Calculated properties

Ga6 N5 P1 in Cm, +4.5% biaxial strain in the (001) plane | MACE-MPA-0 (machine-learned potential) | strain energy 31.80 meV/atom | average of the two in-plane principal stresses (tension taken as positive) 8.107 GPa
Al2 As3 Ga2 P1 in Cm | r²SCAN+D3(BJ) | calculated band-gap energy 1.50 eV
BiSb3Se3Te3 in R3m, -1.6% uniaxial strain along [100] | PBE+D3 | calculated band-gap energy 0.22 eV
BeNi in Pm-3m, -1.6% biaxial strain in the (001) plane | PET-MAD-S 1.6 (machine-learned potential) | V/N 8.5 Å³/atom
MnS in R-3m, -0.8% uniaxial strain along [0001] | WC | calculated band-gap energy 0.61 eV
Hf1 O8 Si2 Ti1 in Immm | PBEsol+U | hole conductivity effective mass (directional harmonic mean) 1.679 m_e
N8 Sn3 Ti3 in P-6 | HSE | calculated band-gap energy 2.73 eV
Cl6 Hf1 Ti1 in P312, at 3 GPa | PBE+D3(BJ) | N(E) within ~0.2 eV of E_F 0.674 states/eV per atom | spin polarisation in the vicinity of the Fermi level 99.71 % | highest spin moment of any atom 1.257 Bohr magnetons
CuBS2 in Amm2 | rev-vdW-DF2 | ρ_calc 3.658 g/cm³ | average nearest-neighbor distance 1.937 angstrom | lattice parameter a 3.094 angstrom | b lattice parameter 3.562 angstrom | c-axis lattice parameter 11.41 angstrom | ⟨d⟩ from the Cu site to its 5 NNs 2.407 angstrom
SnGeSi2O8 in Pmmm, +1.6% uniaxial strain along [010] | rSCAN | V/N 9.4 Å³/atom
Bi1 Cl1 Ga1 In1 in P3m1 | rev-vdW-DF2 | ρ_calc 5.936 g/cm³ | average nearest-neighbor distance 2.783 angstrom | lattice parameter a 3.715 angstrom | c-axis lattice parameter 20.08 angstrom | ⟨d⟩ from the Bi site to its 3 NNs 2.949 angstrom
Cr1 Na4 O5 Pd1 in Cmcm | PBE+U | formation energy per atom -1.71 eV per atom
Hf1 S4 Zr1 in Pc | GGA-PBEsol | formation energy per atom -1.53 eV per atom
wurtzite magnesium telluride | GGA-PBE | calculated band-gap energy 2.36 eV [experimental value: band gap 3.49 eV (β, wurtzite, direct)]
3R-molybdenum disulfide, +2.25% shear strain between [0001] and [11-20] | GFN1-xTB (tight binding) (remark: doubtful: it relaxed to a cell whose proportions differ from the given one's by over 8%) | electron band mass 0.79 m_e [experimental value: MoS2 (P63/mmc): electron mass 0.85 m_e (approximate, electron-doped surface layer, density of order 1e13 cm-2, ARPES)]
Bi2RuFeO6 in R3, +1% biaxial strain in the (0001) plane | r²SCAN | magnetic moment 0.49 μ_B/atom
Al1 Ga1 O3 in I4/mcm | r²SCAN | ρ_calc 5.134 g/cm³ | average nearest-neighbor distance 1.877 angstrom | lattice parameter a 5.279 angstrom | c-axis lattice parameter 6.717 angstrom | ⟨d⟩ from the Ga site to its 4 NNs 2.064 angstrom
Ge2 Si2 Ti3 Zr1 in Pm | PET-OMAD-S (machine-learned potential) (remark: without LO-TO splitting) | highest phonon wavenumber at q = 0 (without LO–TO splitting) 432 cm^-1
Bi3 Sb1 Te6, two-dimensional structure | revPBE+D3(BJ) | electron affinity 4.17 eV
C2 Hf1 W1 in P4/mmm, on the lattice of HfTaC2 | GGA-PBEsol (remark: without LO-TO splitting) | highest phonon wavenumber at q = 0 (without LO–TO splitting) 656 cm^-1
Nb1 Pd1 S6 Ta1, two-dimensional structure, +4% biaxial strain in its plane | optB86b-vdW | WF 5.79 eV
Li2SrTa2Se7 in I4/mmm | GGA-PBE | N(E) within ~0.4 eV of E_F 0.242 states/eV per atom
Ag2 B1 Ga1 Si2 in P-6m2 | PET-OMAD-S (machine-learned potential) | formation energy per atom 0.58 eV per atom
InN in F-43m | DFT-LDA | empirically predicted hardness H_V 8.460 GPa | longitudinal sound speed in the polycrystalline material 5.579 km s⁻¹ | S-wave velocity of the polycrystalline material 2.802 km s⁻¹ | θ_D from the mean sound velocity 379.4 K [experimental value: InN (P63mc): Vickers hardness 11.2 GPa; InN (wurtzite, P63mc): Debye temperature 660 K (calorimetric, calorimetry)]
sodium manganese dioxide in P-1, +1% uniaxial strain along [001], other dimensions held | PBE+U (remark: doubtful: it includes the strain energy of another functional's geometry) | strain energy -0.796 meV/atom
hexagonal iron telluride in P6_3/mmc | HSE (remark: doubtful) | calculated band-gap energy 0.00 eV
CrVSe4 in Imma, at 1 GPa | GGA-PBE | lattice parameter a 6.833 angstrom | b lattice parameter 7.274 angstrom | c-axis lattice parameter 9.914 angstrom | ρ_calc 5.645 g/cm³ | average nearest-neighbor distance 2.493 angstrom | shortest Se–X distance (X in the first shell) 2.489 angstrom
Ge1 Se4 Sn3 in Cm | rev-vdW-DF2 | calculated band-gap energy 0.00 eV
Ge2 O8 Si1 Sn1 in Cmmm, -0.5% uniaxial strain along [100] | DFT-LDA | strain energy 0.333 meV/atom | σ (uniaxial, tension positive) -2.241 GPa
SiO2 in Fd-3m, +0.5% biaxial strain in the (111) plane | PET-OMAD-S+D3(BJ) (machine-learned potential) (remark: without LO-TO splitting) | highest phonon wavenumber at q = 0 (without LO–TO splitting) 1178 cm^-1 [experimental value: unstrained SiO2 (P42/mnm): highest zone-centre phonon 966.2 cm⁻¹ (Raman)]
As2 Co1 Ir1 Sr1 in P3_221 | GGA-PBE | magnetic moment 0.00 μ_B/atom
Mo2 Sn1 Te8 W1, two-dimensional structure, +2.25% uniaxial strain in its plane, at right angles to a shortest lattice vector | PBE+D3(BJ) (remark: doubtful) | WF 4.55 eV